Simulation summary

## ordered GaSe$_{0.5}$S$_{0.5}$ [P$\bar{6}$m2, #187]
r2SCAN+D3(BJ) results
volume: 23 Å³ per atom

## MgCdZnHgSe$_{4}$ [Pmm2, #25]
GGA-PBEsol results
volume: 26 Å³ per atom

## LaYMn$_{2}$CSi$_{2}$ [Cm, #8]
r²SCAN results
volume: 17 Å³ per atom

## Ba3Lu2S6 [I4/mmm]
GGA-PBEsol results
volume: 28 Å³ per atom

## GdCoPbSi$_{2}$ [Fmm2, #42]
GGA-PBEsol results
volume: 18 Å³ per atom

## Fe3Pt2Pd5 [P4/mmm]
EAM (force field) results
volume: 14 Å³ per atom

## AgCuAl$_{2}$Se$_{4}$ [Pmm2, #25]
r2SCAN+D4 results
volume: 23 Å³ per atom

## C$_{10}$Br$_{8}$N$_{2}$ [P2$_{1}$/c, #14], at a pressure of 2 GPa
r2SCAN+D3(BJ) results
volume: 18 Å³ per atom

## r-TiAl$_{2}$, -0.75% (001) biaxial strain
GGA-PBEsol results
volume: 15 Å³ per atom
experiment: unstrained TiAl2 (Cmmm): volume 16.09 Å³/atom (diffraction)

## WTi$_{2}$Si$_{2}$C$_{5}$ [R3m, #160]
GGA-PBEsol results
volume: 12 Å³ per atom

## Y$_{2}$ScIrGa$_{3}$Sn$_{2}$ [Amm2, #38]
HSE results
volume: 21 Å³ per atom

## Bi$_{2}$Mo$_{2}$O$_{7}$ [Fd$\bar{3}$m, #227]
GGA-PBEsol results
volume: 13 Å³ per atom

## Sr$_{6}$TeS$_{4}$Se [C2/m, #12], at a pressure of 1 GPa
HSE results
volume: 29 Å³ per atom

## Ta16AlGa [C2/m], at 5 GPa
r²SCAN results
volume: 17 Å³ per atom

## FeRu7 [Fm-3m]
r²SCAN results
volume: 13 Å³ per atom

## As$_{4}$Te$_{3}$ [R$\bar{3}$m, #166], -0.8% (0001) biaxial strain
GGA-PBEsol results
volume: 25 Å³ per atom

## sinoite (Si$_{2}$N$_{2}$O)
GGA-PBEsol results
volume: 12 Å³ per atom
experiment: volume 11.82 Å³/atom (diffraction)

## LaNiRhSn$_{2}$ [P4/nmm, #129]
r²SCAN results
volume: 21 Å³ per atom

## Rh5Ni [P-3m1]
rVV10 results
volume: 14 Å³ per atom

## Zr$_{4}$GaPbC$_{2}$ [P$\bar{6}$m2, #187]
SG4 results
volume: 17 Å³ per atom

## GdScO$_{3}$ [P6$_{3}$/mmc, #194]
GGA-PBEsol results
volume: 14 Å³ per atom
experiment: GdScO3 (Pnma): volume 12.47 Å³/atom (diffraction)

## fcc Kr [Fm$\bar{3}$m, #225]
HSE06+D3 results
volume: 56 Å³ per atom

## Hf3Pd2Al3 [P-62m]
HSE03 results
volume: 18 Å³ per atom

## monoclinic Ga$_{2}$Se$_{3}$
GGA-PBEsol results
volume: 24 Å³ per atom
experiment: volume 24.56 Å³/atom (diffraction)

## USi$_{2}$ [Cmmm, #65]
GGA-PBEsol results
volume: 16 Å³ per atom
experiment: USi2 (P6/mmm): volume 20.08 Å³/atom (diffraction)

## ZrTaTi2V2Ru2 [P-4m2]
r2SCAN+D3(BJ) results
volume: 16 Å³ per atom

## Zr$_{2}$B$_{3}$ [Cmcm, #63], uniaxial strain ε = +1% along [001]
HISS results
volume: 11 Å³ per atom

## Ni$_{2}$BiCuIn$_{8}$ [P422, #89]
PET-OMat-S (machine-learned potential) results
volume: 22 Å³ per atom

## L10 AuCu [P4/mmm], +1.6% uniaxial strain along [110]
EAM (force field) results
remark: doubtful: it relaxed to a cell whose proportions differ from the given one's by over 8%
volume: 14 Å³ per atom
experiment: unstrained AuCu (P4/mmm): volume 14.39 Å³/atom (diffraction)

## Mo$_{6}$Co$_{7}$ μ phase
GGA-PBEsol results
volume: 12 Å³ per atom
experiment: volume 12.90 Å³/atom (diffraction)

## VFe$_{2}$Pd$_{6}$ [Fmmm, #69], uniaxial strain ε = -3% along [001]
PET-OMat-S (machine-learned potential) results
volume: 14 Å³ per atom

## wilkmanite (Ni$_{3}$Se$_{4}$)
r²SCAN results
volume: 17 Å³ per atom
experiment: volume 16.79 Å³/atom (diffraction)